Fe₂Li₂PAs (space group P4mm), -2.25% uniaxial strain along [001] / DFT-LDA / theoretical energy gap 0.00 eV
CdCl₂ (cadmium chloride) (space group R-3m), +1% biaxial strain in the (0001) plane / r2SCAN+D3(BJ) / theoretical energy gap 3.96 eV; vs expt.: unstrained CdCl2 (R-3m): band gap = 6.4 eV (single crystal, near-normal-incidence reflectance)
thallium sodium lead iodide (TlNaPb₂I₆) (space group P4/mmm) / HSE06@PBE / theoretical energy gap 1.79 eV
Cu3TeS3Cl (space group R3m), -1.6% biaxial strain in the (10-10) plane / r2SCAN0 / theoretical energy gap 2.57 eV
indium aluminum phosphide (InAlP₂) (space group P-4m2), -1.5% biaxial strain in the (001) plane / GW (G₀W₀@PBE) / theoretical energy gap 2.11 eV; vs expt.: Al0.5In0.5P (alloy, F-43m): smallest direct gap = 2.61 eV (film, 6e+17 carriers per cm³, p-type cladding layer in laser structure, photoreflectance)
SbNbBi₂I₂ (space group P-6m2) / PBE+D3(BJ) / theoretical energy gap 0.00 eV
lead aluminum tantalum oxide (Pb₂AlTaO₆) (space group P4/mmm), +1% biaxial strain in the (001) plane / r²SCAN / theoretical energy gap 1.78 eV
Pb₂Ge₂Se₃Te₃ (space group Cm), on the lattice of Pb2Si2Se3Te3 / rVV10 / theoretical energy gap 0.00 eV
AgAl4 (space group P-6m2), +2% biaxial strain in the (11-20) plane / r2SCAN+D4 / theoretical energy gap 0.00 eV
lead mercury tin sulfide (Pb₄HgSnS₆) (space group P-3m1) / HSE06@PBE / theoretical energy gap 0.71 eV
Mg4TiN4 (space group P-43m), on the lattice of Mg4ZrN4 / HSEsol / theoretical energy gap 3.35 eV
rhombohedral BiFeO3 (space group R3c), -2.25% biaxial strain in the (0001) plane, other dimensions held / GGA-PBE (remark: doubtful) / theoretical energy gap 0.92 eV
indium scandium zinc oxide (InScZnO₄) (space group R3m), -1.6% biaxial strain in the (11-20) plane / GGA-PBE / theoretical energy gap 1.85 eV
CdIn₂Se₄ (cadmium indium selenide) (space group I-42m), +2.4% biaxial strain in the (001) plane, other dimensions held / HSE06@PBE / theoretical energy gap 1.46 eV; vs expt.: unstrained CdIn2Se4 (P-42m): band gap = 1.55 eV (photocurrent spectral response in a photoelectrochemical cell)
stannite copper cadmium tin selenide, +1% biaxial strain in the (001) plane, other dimensions held / DFT-LDA / theoretical energy gap 0.00 eV; vs expt.: unstrained Cu2CdSnSe4 (I-42m): band gap = 0.89 eV
manganese vanadium ruthenium oxide (MnV₂RuO₆) (space group R3) / HSE (remark: doubtful) / theoretical energy gap 0.00 eV
tetragonal tungsten trioxide (space group P4/ncc) / PBE0@PBE / theoretical energy gap 3.01 eV; vs expt.: WO3 (P21/c): band gap = 2.7 eV (indirect)
Pb2HfNbO6 (space group I4/m) / GGA-PBE / theoretical energy gap 0.00 eV
B₂AsSb (space group P3m1), -2.4% biaxial strain in the (0001) plane, other dimensions held / GW (G₀W₀@PBEsol) / theoretical energy gap 1.06 eV
fluorite-type strontium chloride, started as Pbcn / GGA-PBEsol / theoretical energy gap 5.26 eV; vs expt.: band gap = 7.5 eV
CuPt-ordered GaAlAs2 (space group R3m) / GGA-PBEsol / theoretical energy gap 0.82 eV
Pb₂FeTaO₆ (lead iron tantalate) (space group Fm-3m), +1% uniaxial strain along [111] / r2SCAN0 (remark: not the ground state) / theoretical energy gap 4.21 eV
Cs2S (space group P63/mmc) / PW91 / theoretical energy gap 2.33 eV
magnesium zinc oxide (MgZn₇O₈) (space group Pm) / r²SCAN / theoretical energy gap 1.43 eV
Ga₄PAs₃ (space group Amm2), on the lattice of In4PAs3 / GGA-PBEsol / theoretical energy gap 0.00 eV; vs expt.: Ga4PAs3 (alloy, F-43m): band gap = 1.72 eV (film, photoluminescence)
Cd4S3Se (space group Amm2), +1.5% uniaxial strain along [010] / AM05 / theoretical energy gap 0.99 eV
AlAsO4 (space group P3121) / HSE06@PBE / theoretical energy gap 6.00 eV
Ti₂CCl₂ MXene / HSEsol / theoretical energy gap 0.00 eV
Zr3VC2N2 (space group R3m) / r²SCAN / theoretical energy gap 0.00 eV
Zn5S3Te2 (space group R3m) / GGA-PBE / theoretical energy gap 0.25 eV
indium gallium nitride (InGaN₂) (space group P3m1) / GGA-PBEsol / theoretical energy gap 0.21 eV; vs expt.: In0.5Ga0.5N (alloy, wurtzite, P63mc): band gap = 1.75 eV (film, 295 K, optical absorption)
Al₃PAsSb (space group P3m1), at 4 GPa / GW (G₀W₀@PBE) / theoretical energy gap 0.95 eV